- trigonal Mg<sub>2</sub>Ti<sub>4</sub>CN (P-3m1): rev-vdW-DF2 volume 15.1 Å³ per atom
- PtCu3 (Pm-3m), +1% uniaxial strain along [110]: MEAM (force field) volume 12.8 Å³ per atom
- tetragonal Pt<sub>8</sub>NiAu (P4/m): MACE-MPA-0 (machine-learned potential) volume 15.5 Å³ per atom
- trigonal bismuth oxysulfide (P-3m1): DFT-r2SCAN volume 18.5 Å³ per atom
- tetragonal MgLaPd<sub>2</sub>Ge (I-4m2): MACE-MPA-0 (machine-learned potential) volume 20.6 Å³ per atom
- copper scandium aluminum sulfide Cu2ScAlS4 (I-42m): PBE0 volume 19.9 Å³ per atom
- L12 FePt<sub>3</sub>: MEAM (force field) (remark: not the ground state) volume 14.2 Å³ per atom [experiment: volume = 14.42 Å³/atom (diffraction)]
- Na2PbGeSe4 (Cm): PET-MAD-S 1.6 (machine-learned potential) volume 25.5 Å³ per atom
- Ag2ZnGeTe4 (I-4): DFT-HSE06 volume 30.8 Å³ per atom
- trigonal ZnNbF<sub>6</sub> (P312), at 5 GPa: SevenNet-l3i5 (machine-learned potential) volume 12.7 Å³ per atom
- trigonal SrRu<sub>2</sub>O<sub>6</sub> (P-31m): DFT-r2SCAN volume 13.6 Å³ per atom
- trigonal La<sub>4</sub>Sc<sub>2</sub>O<sub>9</sub> (P-3m1): DFT-r2SCAN volume 14.7 Å³ per atom
- tetragonal CdHgTe<sub>2</sub> (P-4m2), 2 + 2 superlattice: PET-MAD-S 1.6 (machine-learned potential) volume 35.4 Å³ per atom
- trigonal BaLuO<sub>6</sub>I (P312), +2% biaxial strain in the (0001) plane: BLYP volume 18.3 Å³ per atom
- A15 Mo<sub>3</sub>Sn, -2% biaxial strain in the (001) plane: HISS volume 15.6 Å³ per atom
- hexagonal zirconium monoarsenide (P6<sub>3</sub>mc): SevenNet-0 (machine-learned potential) (remark: doubtful: it relaxed to a cell whose proportions differ from the given one's by over 8%) volume 26.0 Å³ per atom [experiment: ZrAs (P63/mmc): volume = 20.16 Å³/atom (diffraction)]
- cubic Mg<sub>3</sub>MnO<sub>4</sub> (Pm-3m): DFT-r2SCAN volume 9.7 Å³ per atom
- HfAgGa2 (P4/mmm): DFT-r2SCAN volume 17.2 Å³ per atom
- tetragonal IrPt<sub>3</sub> (P4/mmm): DFT-HSE06 volume 14.9 Å³ per atom
- monoclinic chromium diarsenide (C2/m), +4.5% uniaxial strain along [001]: PET-OMat-S (machine-learned potential) volume 15.8 Å³ per atom
- tetragonal Fr<sub>2</sub>MoOI<sub>5</sub> (I4mm), -3% uniaxial strain along [110]: DFT-PBEsol (remark: not the ground state) volume 40.5 Å³ per atom
- trigonal In<sub>2</sub>Al<sub>4</sub>N<sub>3</sub>P<sub>3</sub> (P3m1): DFT (LDA) volume 16.5 Å³ per atom
- LaPtAlSi2 (I4mm): r2SCAN+D3(BJ)-ATM volume 18.9 Å³ per atom
- tetragonal HfTiCu (I4mm), +3% uniaxial strain along [100]: r2SCAN+SOC volume 17.0 Å³ per atom